ordered Mg0.5Zn0.5SiAs2 (I-4, No. 82) by derived from a search for surface states (r2SCAN+rVV10) (remark: may differ on a face or cut of like energy) → bulk bandgap retention at the surface with a semilocal functional 59 %
ordered LiBaSr0.5Ca0.5SiN3 (Cc, No. 9) by HSE06 → calculated smallest direct band-gap energy E_g,dir 2.74 eV
Zr3O (P6_3/mcm, No. 193) by r²SCAN → ρ_calc 6.56 g/cm3, energy above the convex hull of competing phases 79 meV atom⁻¹, cohesive energy 6.42 eV atom⁻¹, D(E_F) 0.56 per eV per atom
CaPt (P6_3/mmc, No. 194) by r2SCAN with the RPA's correction → RPA-corrected average energy of a set of vacancies 1.85 eV
CsThIr3Ge3 (P4/nmm, No. 129) by r2SCAN+rVV10 → atomic volume 24.3 A^3/atom
Ti3PdPt3AlGe4 (R3m, No. 160) by r²SCAN → magnetization M 0.00 Bohr magnetons per atom
CrMn (Pm-3m, No. 221) by r²SCAN → ρ_calc 6.30 g/cm3, energy above the convex hull of competing phases 23 meV atom⁻¹, cohesive energy 3.34 eV atom⁻¹, D(E_F) 0.66 per eV per atom
PbHf3N2 (0001) surface (P6_3/mmc, No. 194) by r²SCAN → specific surface energy 1.07 J/m²
Ti3Fe4Si (Im-3m, No. 229) by r²SCAN → ΔE_f -0.33 eV atom⁻¹
RbAl9Ti2O18 (P-3m1, No. 164) by r²SCAN → ΔE_f -3.17 eV atom⁻¹
corundum-type V2O3 (R-3c) by r²SCAN (remark: the magnetic order is undecided) → highest magnetic moment on any atom 1.37 Bohr magnetons, μ_0M 0.00 T, absolute value of the spin polarization at E_F 0.00 % [lab value: ordered moment = 1.2 μB (for V)]
D024 HfPd3 (0001) surface (P6_3/mmc, No. 194), slab: large by RPBE → H adsorption energy (RPBE) -0.56 eV, *CO adsorption energy ΔE from RPBE -1.19 eV, relative adsorption energy E_ad(H) − E_ad(CO) at the RPBE level 0.63 eV
Li5In2SbTe2Se2S4 (P2, No. 3) by r2SCAN+rVV10 → bulk modulus 32 GPa
Mg14Cd6Zn14SnSe35 (1 0 0) surface (Cm, No. 8) by r²SCAN (remark: may be polar) → specific surface energy 0.62 J/m²
Ti3W(PO4)6 (R3, No. 146) by r2SCAN+U+rVV10 → calculated band gap 3.02 eV
BIT (I-43d, No. 220) by r²SCAN → atomic volume 16.6 A^3/atom [lab value: Bi4Ti3O12 (Fmmm): volume = 12.97 Å³/atom (diffraction)]
CrW2N3 (Cmcm, No. 63) by r²SCAN → calculated band gap 0.00 eV
La2CuN2 (I4/mmm, No. 139) by r²SCAN → bulk modulus 111 GPa
Ca8As2S5 (P2_1/c, No. 14) by HSE06 → calculated band gap 1.90 eV
NaSrTeF (P4/nmm, No. 129) by r²SCAN → ρ_calc 4.31 g/cm3, energy above the convex hull of competing phases 64 meV atom⁻¹, cohesive energy 3.96 eV atom⁻¹
YBi3O6 (Ia-3, No. 206) by r2SCAN+U → magnetization M 0.00 Bohr magnetons per atom
HfTi2SbN2 (P6_3/mmc, No. 194) by PBEsol → modulus of rigidity (G) 68 GPa, E-modulus 182 GPa
15R-carborundum (R3m, No. 160) by evGW0 from r2SCAN → minimum direct band gap (evGW0) 4.72 eV [lab value: SiC (cubic, F-43m): smallest direct gap = 6.0 eV (300 K)]
LaNi2 (P63/mmc) by r²SCAN → ΔE_f -0.23 eV atom⁻¹ [lab value: LaNi2 (phase not stated): formation enthalpy = -59.9 kJ/mol]